DFT results

Calculations on ZrSe2 [Fm-3m] with DFT (PBEsol) yield a mean atomic volume of 22.9 Å³ per atom. In experiments on CoSe2 (Pa-3), the volume is 16.76 Å³/atom (diffraction). Calculations on cubic CoSe2 [Pa-3] with r2SCAN meta-GGA yield a mean atomic volume of 16.3 Å³ per atom. As measured, unstrained CuF2 (P21/c) has a volume of 11.45 Å³/atom (diffraction). With r2SCAN+rVV10, we obtain for CuF2 [Pbca] (+1% uniaxial strain along [100]) a mean atomic volume of 10.7 Å³ per atom. Calculations on SnGeO4 [I41/a] with DFT (PBEsol) yield a mean atomic volume of 10.4 Å³ per atom. With GFN1-xTB (tight binding), we obtain for ordered Sn0.5Ge0.5 [P63mc] (uniaxial [0001] strain of -2.4%) a mean atomic volume of 28.0 Å³ per atom. In experiments on unstrained SiC (24-layer polytype, R3m), the volume is 10.37 Å³/atom (diffraction). Calculations on 24R-SiC (uniaxial [1-100] strain of -1.2%) with DFT (PBE) yield a mean atomic volume of 10.4 Å³ per atom. Calculations on ordered AlP0.5As0.5 [P-4m2] (P-4m2 ordering, 22% unlike pairs) with PW91 yield a mean atomic volume of 22.1 Å³ per atom. With GFN1-xTB (tight binding), we obtain for wurtzite Si0.5Ge0.5 a mean atomic volume of 23.2 Å³ per atom. Experimentally, SrO (Fm-3m) has a volume of 17.18 Å³/atom (diffraction). With r2SCAN+D3(BJ), we obtain for B1 SrO a mean atomic volume of 17.1 Å³ per atom. In the lab, unstrained ZnS (15-layer polytype, R3m) shows a volume of 19.85 Å³/atom (diffraction). Calculations on 15R-ZnS [R3m] (uniaxial [1-100] strain of +0.5%) with DFT (PBE) yield a mean atomic volume of 20.2 Å³ per atom. With PET-OMat-S (machine-learned potential), we obtain for Au2CuSn3 [P-3m1] (uniaxial [0001] strain of +0.75%) a mean atomic volume of 22.4 Å³ per atom. In experiments on unstrained NiMn (Pm-3m), the volume is 13.23 Å³/atom (diffraction). With r2SCAN meta-GGA, we obtain for B2 NiMn ((001) biaxial strain, ε = +2%) a mean atomic volume of 12.7 Å³ per atom. With DFT (PBE), we obtain for SrCaNCl [R3m] ((0001) biaxial strain, ε = +1.2%) a mean atomic volume of 21.7 Å³ per atom. Measurements on unstrained Ir (Fm-3m) find a volume of 14.15 Å³/atom (diffraction). With MEAM (force field), we obtain for hcp Ir [P63/mmc] (+3% biaxial strain in the (11-20) plane) a mean atomic volume of 14.8 Å³ per atom. With DFT (PBE), we obtain for β-Sn3N4 [P63/m] (uniaxial [0001] strain of +2%) a mean atomic volume of 17.6 Å³ per atom. With PET-OMat-S (machine-learned potential), we obtain for Ti4Al2CN [P-3m1] (external pressure of 7.5 GPa) a mean atomic volume of 13.0 Å³ per atom. Calculations on La2OSe2 [P21/c] ((001) biaxial strain, ε = -0.8%) with PET-MAD-S 1.6 (machine-learned potential) yield a mean atomic volume of 24.4 Å³ per atom. With PET-OMAD-S (machine-learned potential), we obtain for MgCd5Se3Te3 [P3m1] (uniaxial [0001] strain of -0.5%) a mean atomic volume of 30.9 Å³ per atom. With DFT (PBEsol), we obtain for AgCuCd [Imma] a mean atomic volume of 16.4 Å³ per atom. Measurements on GeS (Pnma) find a volume of 20.48 Å³/atom (diffraction). With DFT-LDA, we obtain for orthorhombic GeS a mean atomic volume of 18.9 Å³ per atom. Calculations on NiAg2Cu4 [I4mm] (external pressure of 8 GPa) with DFT (PBEsol) yield a mean atomic volume of 12.1 Å³ per atom. With SevenNet-l3i5 (machine-learned potential), we obtain for Na2TaNbO6 [Fm-3m] a mean atomic volume of 12.8 Å³ per atom. In experiments on unstrained Cu2SnS3 (Cc), the volume is 20.11 Å³/atom (diffraction). With WC, we obtain for Cu2SnS3 [Cc] (+1.2% biaxial strain in the (001) plane) a mean atomic volume of 20.1 Å³ per atom. With SevenNet-l3i5+D3(BJ) (machine-learned potential), we obtain for ordered Si2.5Ge0.5N4 [Pm] ((001) biaxial strain, ε = -0.75%) a mean atomic volume of 10.6 Å³ per atom. With PET-OMAD-S (machine-learned potential), we obtain for CsBrF [I4/mmm] (-1.5% biaxial strain in the (001) plane) a mean atomic volume of 29.1 Å³ per atom. In experiments on CaSi2 (P-3m1), the volume is 22.25 Å³/atom (diffraction). With DFT (PBE), we obtain for CaSi2 [P4332] a mean atomic volume of 21.6 Å³ per atom. Calculations on ordered Zr0.5Ti0.5Si2 [C2/m] ((010) biaxial strain, ε = -0.5%) with PET-MAD-S 1.6 (machine-learned potential) yield a mean atomic volume of 15.4 Å³ per atom. With MACE-MPA-0 (machine-learned potential), we obtain for PtPdAu6 [P4/mmm] ((001) biaxial strain, ε = +2.4%) a mean atomic volume of 17.5 Å³ per atom. With DFT (PBE), we obtain for YLuAl2O6 [P-3m1] (+1.6% biaxial strain in the (0001) plane) a mean atomic volume of 11.9 Å³ per atom. Calculations on LaYSc2O6 [Cm] with r2SCAN meta-GGA yield a mean atomic volume of 13.3 Å³ per atom. With CHGNet 0.3.0 (machine-learned potential), we obtain for TiGeSi [F222] (-1.5% uniaxial strain along [100]) a mean atomic volume of 15.1 Å³ per atom. Calculations on TaWMo3P5 [P3m1] with DFT (PBEsol) yield a mean atomic volume of 14.4 Å³ per atom.